First-principles data

Q: What does GGA-PBEsol give for Cd2HfZrO6 (Fm-3m)?
A: The formation energy per atom is -2.22 eV atom⁻¹.

Task: estimate the GGA-PBE result for CoCu2Al2 (R3m).
Answer: mean atomic volume 13.2 Å³ per atom

Q: What does HSE06@PBE give for NaLiAsPN4 (I-4) (+1.5% [001] uniaxial strain)?
A: The calculated minimum direct band gap is 5.915 eV.

Measurements on LaCu2 (P6/mmm) find a = 4.345, c = 3.819 Å (diffraction).
Q: What does GGA-PBEsol give for LaCu2 (P6/mmm)?
A: The a-axis length is 4.272 Å, the lattice constant c is 3.741 Å, the volumetric mass density is 7.472 g/cc and the mean nearest-neighbour (NN) spacing is 2.676 Å.

Task: estimate the optB88-vdW result for CoAg (R-3m) (remark: doubtful: it includes the strain energy of another functional's geometry).
Answer: formation energy per atom 0.47 eV atom⁻¹

Q: What does GGA-PBE give for Cd7SSe2Te4 (Cm)?
A: The mean atomic volume is 32.7 Å³ per atom.

Task: estimate the MACE-MPA-0+D3(BJ) (machine-learned potential) result for HfSnSe4 (P-3m1) (biaxial ε_∥ = -1.6%, (0001) plane).
Answer: mean atomic volume 24.5 Å³ per atom

Task: estimate the CHGNet 0.3.0 (machine-learned potential) result for Ti8Al4CN3 (P-3m1) (biaxial ε_∥ = +2%, (0001) plane).
Answer: mean atomic volume 13.7 Å³ per atom

Task: estimate the RPBE result for Mn3Fe4Ni (C2/m) (remark: doubtful).
Answer: magnetic moment per atom 1.63 μ_B/atom

Q: What does MACE-MPA-0 (machine-learned potential) give for Sr2PbHf3O9 (P4/mmm) (+2.4% shear strain between [100] and [001])?
A: The strain energy E_s is 1.990 meV per atom and the shear stress component is 1.868 GPa.

Q: What does GGA-PBE give for HfTiGe2Si2 (F222) (biaxial ε_∥ = -0.8%, (010) plane)?
A: The a-axis length is 5.007 Å, the b-axis lattice constant is 8.670 Å, the lattice constant c is 8.840 Å, the volumetric mass density is 7.405 g/cc, the mean nearest-neighbour (NN) spacing is 2.630 Å and the shortest center-to-vertex distance in the Ti coordination polyhedron is 2.648 Å.

When MnB2 (P6/mmm) at ambient pressure is measured, the ordered moment is 2.6 μB (powder, for Mn, neutron diffraction).
Q: What does DFT-LDA give for manganese diboride (P6/mmm) (under 5 GPa pressure)?
A: The DOS within ~0.4 eV of E_F is 0.319 states/eV per atom and the largest atomic spin magnetic moment is 1.912 Bohr magnetons.

Task: estimate the r²SCAN result for zinc-blende SnGe.
Answer: mean atomic volume 28.7 Å³ per atom

Q: What does GGA-PBE give for In2Ga2N3Sb (Amm2)?
A: The formation energy per atom is 0.27 eV atom⁻¹.

Q: What does GGA-PBE give for ZrNbN2 (P-6m2) (-1% biaxial strain in the (0001) plane)?
A: The DOS within ~0.2 eV of E_F is 0.347 states/eV per atom and the average electron speed at the Fermi level is 4.437 10⁵ m/s.

Task: estimate the optB86b-vdW result for a sheet of CrOBr.
Answer: E_vac − E_CBM 4.75 eV

Experimentally, unstrained LaFe2P2 (I4/mmm) has a band gap of 0 eV (a metal, no gap).
Task: estimate the GGA-PBE result for LaFe2P2 (I4/mmm) (biaxial ε_∥ = +0.8%, (001) plane).
Answer: calculated energy gap 0.00 eV

Q: What does MACE-MPA-0 (machine-learned potential) give for Mg3ZnO4 (R3m) (biaxial ε_∥ = -1%, (0001) plane)?
A: The mean atomic volume is 9.7 Å³ per atom.

Q: What does GGA-PBE give for a sheet of TaS2 (+0.8% biaxial strain in its plane)?
A: The DOS within ~0.2 eV of E_F is 0.532 states/eV per atom, the strain energy E_s is 1.579 meV per atom and the mean in-plane 2D stress (positive = tensile) is 0.902 N/m.

Task: estimate the WC result for MgCd2Zn2S5 (R3m) (under 4 GPa pressure).
Answer: harmonic average of the effective mass of holes over crystal directions 0.464 m0

Task: estimate the PBE0@PBE result for GeSi4 (Cm) (biaxial ε_∥ = +1%, (100) plane).
Answer: calculated minimum direct band gap 2.146 eV

Q: What does GGA-PBEsol give for Mg3Zn2O5 (C2/m) (+1.5% [001] uniaxial strain)?
A: The strain energy E_s is 1.801 meV per atom and the uniaxial stress (+ tensile, − compressive) is 4.296 GPa.

Task: estimate the GGA-PBE result for HfZrCu2Si4 (P4mm) (biaxial ε_∥ = +1%, (001) plane).
Answer: DOS within ~0.2 eV of E_F 0.405 states/eV per atom, strain energy E_s 2.244 meV per atom and ⟨σ_∥⟩ (tension positive) 2.344 GPa

Q: What does DFT-LDA give for IrNiSi4 (P4/mmm)?
A: The mean atomic volume is 13.9 Å³ per atom.

Task: estimate the PBE+U result for BeMn2GeO4 (C2221).
Answer: magnetic moment per atom 0.00 μ_B/atom

Q: What does DFT-LDA give for Ge6SiC5 (Cm) (remark: doubtful: it includes the strain energy of another functional's geometry)?
A: The formation energy per atom is 0.70 eV atom⁻¹.

Q: What does WC give for Na6SbBi (P-6m2) (uniaxial [0001] strain of +2%, laterally clamped)?
A: The calculated energy gap is 0.00 eV.

When LiAl (Fd-3m) is measured, the formation enthalpy is -48.1 kJ/mol (298 K).
Q: What does PBE+D3(BJ) give for lithium aluminide (P4/mmm) (remark: doubtful: it includes the strain energy of another functional's geometry)?
A: The formation energy per atom is -0.13 eV atom⁻¹.

Task: estimate the PBE0@PBE result for SbTaN2O (Fmmm) (remark: doubtful: the step to a band edge, which was taken from another method's bands, may not hold here).
Answer: calculated energy gap 1.35 eV

Task: estimate the MACE-MPA-0 (machine-learned potential) result for CaBe2Ge2-type SrPt2As2 (biaxial ε_∥ = +1.5%, (001) plane).
Answer: mean atomic volume 20.8 Å³ per atom

Q: What does GGA-PBE give for ScIn2AlN4 (P-42m) (using the ScGa2AlN4 cell parameters)?
A: The electron band mass is 0.28 m0.

Task: estimate the GGA-PBEsol result for TaWCo6 (P-6m2) (-3% [0001] uniaxial strain) (remark: doubtful).
Answer: strain energy E_s 15.66 meV per atom